Simulation summary

| Crystal | Symmetry | measured | Functional | Calculated band gap [eV] |
|---|---|---|---|---|
| ZnSe2O5 (zinc diselenite) | No. 15 | - | DFT-HSE06 | 4.53 |
| trirutile zinc antimonate | - | band gap = 3.31 eV (single crystal, 295 K, UV-vis absorption edge) | DFT-HSE06 | 2.85 |